Li7Sn3 (P21/m): theory against experiment

Density. Calculations give 3.69 g/cm³ with r2SCAN meta-GGA and 3.66 g/cm³ with DFT (PBE). Measurements give 3.67 g/cm³ (monoclinic, from lattice constants) and 3.72 g/cm³ (monoclinic, directly measured density).

Volume. Calculations give 18.34 Å³/atom with DFT (PBE) and 18.21 Å³/atom with r2SCAN meta-GGA. Experiment gives 18.36 Å³/atom (diffraction).